DFT results

Q: What does PBE give for AgAl5S8 (space group F-43m) (at 12 GPa)?
A: The volume per atom is 16.9 Å^3/atom.

Q: What does PBE give for YTaO4 (space group P21) (+1.6% biaxial strain in the (001) plane) (remark: doubtful: it includes the strain energy of another functional's geometry)?
A: The strain energy is -1.952 meV atom⁻¹.

Q: What does r2SCAN give for CuGaSiO4 (space group Cc) (-0.5% biaxial strain in the (001) plane)?
A: The volume per atom is 11.2 Å^3/atom.

Task: estimate the HSE06@PBE result for a freestanding sheet of W2Mo2S5Se3 (+3.6% uniaxial strain in its plane, at right angles to a shortest lattice vector, other dimensions held) (remark: doubtful).
Answer: electron affinity χ 3.65 eV

Task: estimate the LDA result for TiIn2 (space group I4/mmm).
Answer: volume per atom 20.0 Å^3/atom

Task: estimate the PET-OMAD-S+D3(BJ) (machine-learned potential) result for Sn3GeSi2N8 (space group Pm) (+2% biaxial strain in the (001) plane).
Answer: volume per atom 13.4 Å^3/atom

Q: What does r2SCAN+D3(BJ) give for AgGaSSe (space group P-6m2)?
A: The density of states within about 0.2 eV of the Fermi energy is 0.396 states/eV per atom.

Task: estimate the PET-OMAD-S (machine-learned potential) result for PbGe3 (space group R3m).
Answer: volume per atom 27.2 Å^3/atom

Task: estimate the PBE result for MnFe5Co (space group Cm) (+0.5% biaxial strain in the (100) plane).
Answer: net spin moment 2.15 Bohr magnetons per atom

Q: What does PBE give for a freestanding sheet of VTe2?
A: The IP is 5.10 eV.

Q: What does PBEsol give for TiNiSi4 (space group R-3m) (-4.5% uniaxial strain along [1-100], other dimensions held)?
A: The mean nearest-neighbour distance is 2.326 Å, the shortest center-to-vertex distance in the Ni coordination polyhedron is 2.287 Å and the distance from nickel to the furthest atom in its first coordination sphere is 2.314 Å.

Task: estimate the r2SCAN result for K2VSbO6 (space group Fm-3m) (at 9 GPa).
Answer: calculated energy band gap 1.51 eV

Task: estimate the CHGNet 0.3.0 (machine-learned potential) result for BaNi2As2 (space group C2/m) (+1% biaxial strain in the (001) plane).
Answer: strain energy 0.332 meV atom⁻¹ and mean in-plane normal stress in the tension-positive convention 0.091 GPa

Q: What does MS2 give for YScO3 (space group P3m1)?
A: The calculated energy band gap is 4.10 eV.
In experiments on YScO3 (phase not stated), the band gap is 5.8 eV (film, co-sputtered on Ge).

Task: estimate the PBE result for half-Heusler TiPtGe (space group F-43m) (+0.8% biaxial strain in the (001) plane).
Answer: calculated energy band gap 0.85 eV

Task: estimate the LDA result for ZrGeO4 (space group I-4m2) (+1.5% biaxial strain in the (110) plane).
Answer: strain energy 3.630 meV atom⁻¹ and mean in-plane normal stress in the tension-positive convention 3.353 GPa

Task: estimate the rev-vdW-DF2 result for Fe5B2P (space group I4/mcm).
Answer: net spin moment 0.93 Bohr magnetons per atom
Measurements on it find a saturation moment per atom of 1 μB (tetragonal Cr5B3 type, ceramic, 5 K, SQUID magnetometry).

Task: estimate the r2SCAN+D4 result for InGaSSe (space group P3m1) (+3.6% biaxial strain in the (0001) plane).
Answer: strain energy 20.64 meV atom⁻¹ and mean in-plane normal stress in the tension-positive convention 3.390 GPa

Q: What does PBEsol give for MnNi (space group R-3m) (remark: not the ground state; doubtful)?
A: The calculated density is 9.176 g/cm3, the mean nearest-neighbour distance is 2.421 Å, the lattice constant a is 2.421 Å, the lattice parameter c is 12.15 Å and the avg. NN distance at the Mn site (12 neighbors) is 2.441 Å.

Task: estimate the LDA (VWN) result for PdFePtNi (space group Pmmm) (remark: doubtful).
Answer: average v_F 2.760 10⁵ m/s

Q: What does PET-OMat-S (machine-learned potential) give for ordered MoSi0.5Ge1.5 (space group Pm)?
A: The arithmetic mean of the Voigt and Reuss shear moduli is 95.51 GPa, the Young's modulus (Voigt–Reuss–Hill average) is 237.3 GPa, the Poisson's ratio (Voigt–Reuss–Hill average) is 0.242, the longitudinal wave speed c_L in a polycrystal is 6.019 km/s, the isotropic aggregate V_S is 3.511 km/s and the θ_D from the mean sound velocity is 463.6 K.

Q: What does B3LYP+D3(BJ)-ATM give for La4Y2O9 (space group R3) (-1% biaxial strain in the (0001) plane)?
A: The calculated energy band gap is 5.97 eV.

Task: estimate the PET-OMat-S (machine-learned potential) result for NbMo5IrPt (space group Pmm2).
Answer: heat of formation -0.16 eV atom⁻¹

Task: estimate the r2SCAN result for ordered Ga0.4In0.6As (space group R3m).
Answer: heat of formation -0.39 eV atom⁻¹

Task: estimate the PBE+D3(BJ) result for ordered MoS0.25Se1.75 (space group P3m1) (-2.4% biaxial strain in the (0001) plane).
Answer: calculated min. direct gap 1.291 eV

Q: What does PBEsol give for delafossite AgTaN2 (space group R-3m) (+1% biaxial strain in the (11-20) plane, other dimensions held)?
A: The calculated energy band gap is 0.72 eV.

Q: What does PBE0+D3(BJ)-ATM give for AlGaV2Se8 (space group C2) (+1.5% biaxial strain in the (001) plane, other dimensions held) (remark: doubtful: it includes the strain energy of another functional's geometry)?
A: The strain energy is 2.798 meV atom⁻¹.

Task: estimate the rVV10 result for TiReTe4 (space group P-6m2) (at 3 GPa).
Answer: lattice constant a 3.685 Å, lattice parameter c 13.18 Å, calculated density 7.979 g/cm3, mean nearest-neighbour distance 2.754 Å and avg. NN distance at the Ti site (6 neighbors) 2.779 Å

Q: What does PBEsol give for Ti3Co3SnSi2 (space group P-62m)?
A: The calculated energy band gap is 0.00 eV.

Task: estimate the PBEsol result for a freestanding sheet of SnPtS4 (+2% uniaxial strain along a shortest lattice vector).
Answer: electron affinity χ 4.90 eV

Q: What does SevenNet-0 (machine-learned potential) give for LiHTe (space group Pmc21) (remark: without LO-TO splitting)?
A: The top zone-centre optical mode is 2220 cm^-1.

Task: estimate the PET-OMAD-S (machine-learned potential) result for LiAgIn2Te4 (space group I-4).
Answer: heat of formation -0.40 eV atom⁻¹